First-principles data

Formula & Symmetry & System & Functional & V/N [Å³/atom] & measured \\
\hline
SnGe$_7$ & #38 & - & LDA & 25.6 & - \\
α-WO$_3$ & #129 & - & PBEsol & 13.9 & volume 13.83 Å³/atom (diffraction) \\
Sr$_2$Fe$_2$O$_5$ & #123 & - & SevenNet-l3i5 (machine-learned potential) & 13.3 & Sr2Fe2O5 (Ima2): volume 13.57 Å³/atom (diffraction) \\
ZnY6SiN8 & Pm & - & PBEsol & 15.5 & - \\
ScHF2 & P4/mmm & - & SevenNet-l3i5 (machine-learned potential) & 16.9 & - \\
Ni & - & - & PBEsol & 10.4 & volume 10.94 Å³/atom (293 K, diffraction) \\
Ru3Ir5 & Amm2 & -1.2% biaxial strain in the (001) plane & PET-OMat-S (machine-learned potential) & 14.0 & - \\
FeCoPtNi & #25 & - & EAM (force field) & 11.7 & - \\
ScGaN$_2$ & #115 & - & LDA & 12.6 & - \\
HfMo$_5$N$_6$ & #162 & - & PBE & 10.4 & - \\
AuSrH$_3$ & #221 & - & PBEsol & 12.0 & - \\
CaCu$_2$O$_2$ & #141 & uniaxial [110] strain of -0.8% & r2SCAN & 13.1 & - \\
Ca$_2$Pb$_3$Sn$_3$ & #115 & (001)-plane biaxial strain: +0.75% & PET-OMAD-S (machine-learned potential) & 27.5 & - \\
CoAl$_5$ & #123 & - & PBE & 14.8 & - \\
MgPbPAs & #160 & - & PET-MAD-S 1.6 (machine-learned potential) & 27.9 & - \\
BiSb3Se3Te3 & R3m & -0.8% uniaxial strain along [100] & PBE+D3 & 30.6 & - \\